Computed values

[HSE06] BaLiHTe (P3m1, No. 156): computed min. direct gap = 3.91 eV
[GGA-PBE] CsCl-type PdMg (Pm3̄m, No. 221), (111) slab: surface energy = 1.3 J m⁻²
[PET-MAD, by classical dynamics] cubic BaSnO3 (Pm-3m), element: O, temperature: 1200, vacancies: 2 (remark: an upper limit): log₁₀ of the oxygen self-diffusion coefficient (or its upper limit) from molecular dynamics with a universal machine-learning potential at 1200 K with 2% of O sites vacant = -7.43 cm²/s, log₁₀ O-ion conductivity (or upper bound) at 1200 K with 2% O vacancies from MD with a universal interatomic potential = -1.92 S/cm
[r2SCAN+rVV10] HfNbSe (P4/nmm): atomic volume = 20 Å³ per atom
[HSE06] indium antimonate (I4₁md, No. 109): computed band gap E_g = 2.3 eV
[r2SCAN+rVV10] CuSe2Br (P21/c): computed band gap E_g = 0.8 eV
[r²SCAN] Hf3NbC2N2 (R-3m): magnetic moment = 0.0 μ_B/atom
[HSE06+D3] Si₃As₂I₃ (P3̄, No. 147): atomic volume = 32 Å³ per atom
[r²SCAN] ZrIr3Pt2Al2 (P4/mmm), (114) surface: surface energy = 2.2 J m⁻²
[HSE06 defect energies in mass action] InSe with 20% GaSe, doped with 10^16.6 cm⁻³ Cd, grown at 500 °C with anion share 1: chemical potential excess over saturation = 0.194 eV
[r²SCAN] Rb3K5Nb8N16 (P1): formation energy = -1.0 eV/atom
[PBEsol] WSe2: monolayer WSe2 with 2 O and 1 H added, and 1 Se removed, structure db9fe0: net change in energy since the start = -0.28 eV
[r2SCAN+rVV10] 1T-hafnium(IV) telluride (P3̄m1, No. 164): crystallographic density D_x = 7.78 g/cm³, energy relative to competing phases = -125 meV per atom, cohesive energy = 4.88 eV/atom, D(E_F) = 0.12 per eV per atom
[r2SCAN+rVV10] cadmium orthogermanate (Pna2₁, No. 33): atomic volume = 13 Å³ per atom; vs measured: Cd2GeO4 (Pnma): volume 13.54 Å³/atom (diffraction)
[LDA] Sb solute in Ag under +0.6 GPa at T = 220 °C (remark: positive pressure is hydrostatic tension): solute–vacancy pair binding energy (E_bind) = 0.386 eV, barrier for the solute jump into a neighboring vacancy = 0.534 eV, ΔV_rel(solute) = 7.70 Å3, log₁₀ solute diffusivity (cm²/s) = -17.81
[r²SCAN] Al₆ThTb (P6̄m2, No. 187), point defect Hᵢ (remark: 4f moments left out): binding energy E_b of one inserted H atom = -0.28 eV, volume change on inserting one H atom = 1.1 Å3, change in total magnetic moment of the cell on adding one H atom = 0.00 μ_B